DFT results

When Si2GeSn (#25) (biaxial ε∥ = +1.5%, (001) plane) is calculated with rev-vdW-DF2, the volume is 25.3 A^3/atom.

In the lab, Cd (P63/mmc) shows a volume of 21.59 Å³/atom (diffraction). We ran SevenNet-0 (machine-learned potential) on hcp cadmium metal and found that its volume is 23.0 A^3/atom.

In experiments on GeO2 (P42/mnm), the volume is 9.22 Å³/atom (diffraction). When germania (#9) is calculated with PBE, the volume is 16.8 A^3/atom.

We ran PET-OMAD-S (machine-learned potential) on RuPd (#123) and found that its volume is 13.9 A^3/atom.

When CaSi2 (P-3m1) is measured, the volume is 22.25 Å³/atom (diffraction). We ran PBEsol on tetragonal calcium disilicide and found that its volume is 20.0 A^3/atom.

We ran PET-OMat-S (machine-learned potential) on zinc silicon nitride (#166) and found that its volume is 8.8 A^3/atom.

Measurements on RuAl (Pm-3m) find a volume of 13.39 Å³/atom (diffraction). We ran revPBE on B2 ruthenium aluminide and found that its volume is 13.7 A^3/atom.

We ran PBE on HfMoSi (#156) and found that its volume is 18.0 A^3/atom.

Experimentally, ScP (Fm-3m) has a volume of 18.74 Å³/atom (diffraction). When B1 scandium phosphide is calculated with LDA, the volume is 17.6 A^3/atom.

When unstrained CaS (Fm-3m) is measured, the volume is 23.03 Å³/atom (diffraction). When B1 calcium sulphide (biaxial ε∥ = +1.6%, (111) plane) is calculated with PBE+D3, the volume is 23.2 A^3/atom.

When RuCuAl (#216) is calculated with rev-vdW-DF2, the volume is 15.2 A^3/atom.

When Ti2AlC MAX phase (#194) is calculated with PET-OMAD-S (machine-learned potential), the volume is 13.6 A^3/atom.

In the lab, LiPN2 (I-42d) at ambient pressure shows a volume of 9.31 Å³/atom (diffraction). We ran r2SCAN on chalcopyrite-type LiPN2 (at 10 GPa) and found that its volume is 8.7 A^3/atom.

When Ga2AlSb3 (#156) is calculated with PBEsol, the volume is 28.8 A^3/atom.

Experimentally, LuTl3 (Pm-3m) has a volume of 25.18 Å³/atom (diffraction). When LuTl3 (#221) is calculated with LDA, the volume is 23.8 A^3/atom.

Measurements on CsO2 (I4/mmm) find a volume of 24.55 Å³/atom (diffraction). We ran PET-OMAD-S (machine-learned potential) on tetragonal cesium superoxide (#139) and found that its volume is 22.1 A^3/atom.

We ran PET-MAD-S 1.6+D3(BJ) (machine-learned potential) on NaZnAs (#129) and found that its volume is 19.4 A^3/atom.

When In3P2Sb (#44) is calculated with PBEsol, the volume is 28.2 A^3/atom.

When unstrained ZnGeN2 (Pna21) is measured, the volume is 11.40 Å³/atom (diffraction). We ran PBEsol+D3 on zinc germanium nitride (#166) (biaxial ε∥ = -1.2%, (0001) plane) and found that its volume is 9.2 A^3/atom.

As measured, BaS (Fm-3m) has a volume of 32.58 Å³/atom (diffraction). We ran PBEsol on NaCl-type barium sulphide and found that its volume is 31.9 A^3/atom.

Experiment gives Ta2C (P-3m1) a volume of 13.77 Å³/atom (293 K, diffraction). When alpha-Ta2C (P-3m1) is calculated with optB88-vdW, the volume is 14.0 A^3/atom.

As measured, Rb2PdC2 (P-3m1) has a volume of 26.30 Å³/atom (diffraction). When Rb2PdC2 (#164) is calculated with LDA, the volume is 24.3 A^3/atom.

Experimentally, Zr (Im-3m) has a volume of 23.72 Å³/atom (diffraction). We ran PBEsol on β-Zr (Im-3m) and found that its volume is 21.8 A^3/atom.

Measurements on NaSbF6 (Fm-3m) find a volume of 17.13 Å³/atom (diffraction). When sodium hexafluoroantimonate(V) (#225) is calculated with PBEsol, the volume is 18.7 A^3/atom.

We ran PBEsol on CdZn2SeTe2 (#119) and found that its volume is 27.9 A^3/atom.

Experimentally, SnSb (Fm-3m) has a volume of 28.79 Å³/atom (diffraction). We ran RPBE on rock-salt tin antimonide (#225) and found that its volume is 30.8 A^3/atom.

We ran SevenNet-l3i5 (machine-learned potential) on HfWC2 (#164) and found that its volume is 11.8 A^3/atom.

In experiments on C (P63/mmc) at ambient pressure, the volume is 8.82 Å³/atom (diffraction). When graphite (C) (P63/mmc) (at 2 GPa) is calculated with LDA, the volume is 8.1 A^3/atom.

When unstrained CdS (F-43m) is measured, the volume is 24.81 Å³/atom (diffraction). When zinc-blende cadmium sulphide (biaxial ε∥ = -2.25%, (111) plane) is calculated with Stillinger-Weber (force field), the volume is 24.0 A^3/atom.

Measurements on AgI (P63mc) at ambient pressure find a volume of 34.03 Å³/atom (diffraction). When beta-silver(I) iodide (#186) (at 1 GPa) is calculated with r2SCAN, the volume is 34.4 A^3/atom.

Experiment gives V (Im-3m) a volume of 13.73 Å³/atom (diffraction). We ran LDA on body-centered cubic vanadium and found that its volume is 12.5 A^3/atom.

Experiment gives ScAu (Pm-3m) a volume of 19.14 Å³/atom (diffraction). When CsCl-type ScAu is calculated with PET-OMAD-S (machine-learned potential), the volume is 18.9 A^3/atom.